Calculated properties

PBE0@PBE predicts that ordered Mg2Ge0.5Si0.5O4 in P3m1 (+2.25% biaxial strain in the (10-10) plane) has a calculated E_gap of 6.32 eV. MACE-MPA-0 (machine-learned potential) predicts that GeO2 in I41/amd has a min. optical phonon freq. at Γ (imag. as negative) of 185.6 1/cm. r2SCAN gives 4H-SiC (started as P63mc (form 1)) (remark: without LO-TO splitting) a maximum zone-center phonon frequency (no LO-TO splitting) of 929 1/cm. In the lab, SiC (3-layer polytype, F-43m) shows a highest zone-centre phonon of 795 cm⁻¹ (Raman). PBEsol predicts that ordered Sn0.25Ge0.25Si0.5O2 in I-4m2 has an a-axis lattice constant of 6.277 Å, a unit-cell parameter c of 6.098 Å, a crystallographic density D_x of 5.191 g/cm3 and an average nearest-neighbor distance ⟨d_NN⟩ of 1.697 Å. MACE-MPA-0 (machine-learned potential) predicts that Co2ZrTi2 in I4/mmm (remark: doubtful: it relaxed to a cell whose proportions differ from the given one's by over 8%; without LO-TO splitting) has a maximum zone-center phonon frequency (no LO-TO splitting) of 284 1/cm. SevenNet-0 (machine-learned potential) predicts that AlInSb2 in F-43m has a formation enthalpy of -0.14 eV atom⁻¹. B3LYP gives ordered Hf0.25Zr0.75S2 in P-4m2 a calculated minimum direct energy gap of 2.083 eV. PBEsol gives ScSbSTe2 in Cm a formation enthalpy of -0.76 eV atom⁻¹.